Experimentally, BiB3O6 (C2) has a band gap of 4.55 eV (single crystal). Within PBE0, alpha-BiB<sub>3</sub>O<sub>6</sub> is found to have a calculated widest DOS gap near the Fermi level E<sub>F</sub> of 6.024 eV and a calculated energy gap between occupied and unoccupied states of 6.024 eV.

Measurements on NaNO2 (Imm2) find an optical gap of 3.22 eV (77 K, optical absorption onset). NaNO2 (Imm2) was studied in HSE06@PBE, where its calculated widest DOS gap near the Fermi level E<sub>F</sub> equals 4.353 eV and its calculated energy gap between occupied and unoccupied states equals 4.353 eV.